First-principles data

Experimentally, NaBiS2 (alloy, Fm-3m) has a band gap of 1.4 eV (nanostructure, optical absorption). WC predicts that sodium bismuth sulfide (R-3m, No. 166) has a theoretical minimum direct band gap of 1.504 eV. In the lab, bulk SnS (orthorhombic, Pnma) shows a smallest direct gap of 1.3 eV. HSE06@PBE gives the (010) surface plane of herzenbergite (tin monosulfide) (8.1 Å film) a theoretical minimum direct band gap of 1.747 eV. revPBE predicts that the (11-20) surface plane of MgHgS2 (magnesium mercury sulfide) (R3m, No. 160) (4.1 Å film) has a theoretical minimum direct band gap of 2.668 eV. When bulk LiF (Fm-3m) is measured, the band gap is 14.2 eV (single crystal, direct). r2SCAN meta-GGA predicts that the (110) surface plane of lithium fluoride (7.2 Å film) has a theoretical minimum direct band gap of 6.894 eV. Experiment gives CdTe (wurtzite, P63mc) a band gap of 1.53 eV (nanostructure, micro-photoluminescence). HSE03 gives the (10-10) surface of wurtzite CdTe (P63mc) (7.9 Å film) a theoretical minimum direct band gap of 2.010 eV. HSE06@PBE predicts that the (001) surface plane of Ge2Si (C2/c, No. 15) (9.7 Å film, hydrogen-capped) has a theoretical minimum direct band gap of 1.586 eV. DFT-LDA gives TiCoBi intermetallic (F-43m, No. 216) a theoretical minimum direct band gap of 1.582 eV. When bulk AgGaS2 (chalcopyrite, I-42d) is measured, the band gap is 2.76 eV. GGA-PBEsol gives the (110) surface plane of chalcopyrite silver gallium sulfide (6.0 Å film) a theoretical minimum direct band gap of 1.722 eV. HSE06 hybrid DFT gives zinc-blende hafnium carbide a theoretical minimum direct band gap of 1.017 eV. HSEsol predicts that Al5P2As3 (R3m, No. 160) has a theoretical minimum direct band gap of 2.780 eV. Experiment gives bulk InN (P63mc) a band gap of 0.7 eV (approximate). r2SCAN meta-GGA predicts that the (10-10) surface plane of indium nitride (15.5 Å film) has a theoretical minimum direct band gap of 0.296 eV. Experimentally, TiO2 (anatase, I41/amd) has a smallest direct gap of 3.5 eV. GGA-PBE gives titanium dioxide (Pnma, No. 62) a theoretical minimum direct band gap of 3.336 eV. revTPSS gives the (11-20) surface plane of BAlP2 (R3m, No. 160) (7.0 Å film) a theoretical minimum direct band gap of 1.115 eV. GGA-PBEsol gives the (11-20) surface plane of Cs2BrCl (R-3m, No. 166) (7.5 Å film) a theoretical minimum direct band gap of 3.774 eV. PBE0@PBE predicts that the (110) surface plane of ZrGeTe4 (Cmc21, No. 36) (3.9 Å film) has a theoretical minimum direct band gap of 2.864 eV. HSE06@PBE predicts that the (10-10) surface plane of Al2InGaO6 (aluminum indium gallium oxide) (P-3m1, No. 164) (10.9 Å film) has a theoretical minimum direct band gap of 3.403 eV. PBE0@PBE gives the (010) surface plane of Al2In2PAs3 (Cm, No. 8) (4.1 Å film) a theoretical minimum direct band gap of 3.271 eV. HSE06@PBE predicts that the (001) surface plane of BaMoS4 (barium molybdenum sulfide) (I41/a, No. 88) (4.1 Å film) has a theoretical minimum direct band gap of 2.871 eV. As measured, bulk WS2 (3R, R3m) has a smallest direct gap of 2.06 eV (77 K, A exciton transition energy, exciton binding not added). rSCAN predicts that a 2D slab of 3R-tungsten disulfide (R3m, No. 160) (2 layers) has a theoretical minimum direct band gap of 1.954 eV. HSE06@PBE predicts that Sn2Ge2SSe3 (Pm, No. 6) has a theoretical minimum direct band gap of 1.317 eV. revPBE predicts that K2S3 (Cmc21) has a theoretical minimum direct band gap of 1.393 eV. When bulk NaBr (Fm-3m) is measured, the optical gap is 6.7 eV (lowest absorption peak). GGA-PBEsol gives the (110) surface plane of rock-salt sodium bromide (8.4 Å film) a theoretical minimum direct band gap of 3.694 eV. Experimentally, TaNO (P21/c) has a smallest direct gap of 2.67 eV (powder, optical). AM05 gives β-TaNO (P21/c, No. 14) a theoretical minimum direct band gap of 2.083 eV. HSE06@PBE predicts that a 2D slab of Sn3GeO4 (I4mm, No. 107) (2 layers) has a theoretical minimum direct band gap of 2.001 eV.